Formula, Symmetry, System, measured, Functional, Remark, top zone-centre optical mode [cm⁻¹]
hcp Ag, -, "+1% equibiaxial strain in (0001), other strain components zero", -, PET-MAD-S 1.6 (machine-learned potential), without LO-TO splitting, 155
cubic InTe, Fm-3m, -, -, GGA-PBE, without LO-TO splitting, 78
tetragonal RuCuTi2, P4/mmm, lattice parameters set to RuCuAl2 values, -, r²SCAN, without LO-TO splitting, 377
AlAs, -, [110] axis strained uniaxially by -3.6%, "unstrained AlAs (zinc blende, F-43m): highest zone-centre phonon = 363 cm⁻¹ (Raman)", GGA-PBEsol, without LO-TO splitting, 364
rhombohedral MgZnSe2, R-3m, -, -, PW91, without LO-TO splitting, 260
KLaS2, R-3m, at 1.5 GPa, -, GGA-PBEsol, without LO-TO splitting, 246
tetragonal GaBP2, P-4m2, -, -, GGA-PBEsol, without LO-TO splitting, 675
rhombohedral ZrSiC2, R3m, -, -, GGA-PBEsol, without LO-TO splitting, 761
trigonal SrMg2N2, P-3m1, [11-20] axis strained uniaxially by +1.6%, -, GGA-PBEsol, without LO-TO splitting, 485
TaTiMo, P3m1, -, -, PET-OMat-S (machine-learned potential), without LO-TO splitting, 206
antifluorite Li2Se, Fm-3m, -, -, GGA-PBEsol, without LO-TO splitting, 352
cubic BaF2, Fm-3m, at p = 2 GPa, "BaF2 (fluorite, Fm-3m) at ambient pressure: highest zone-centre phonon = 240.9 cm⁻¹ (single crystal, 300 K, Raman spectroscopy)", GGA-PBEsol, without LO-TO splitting, 257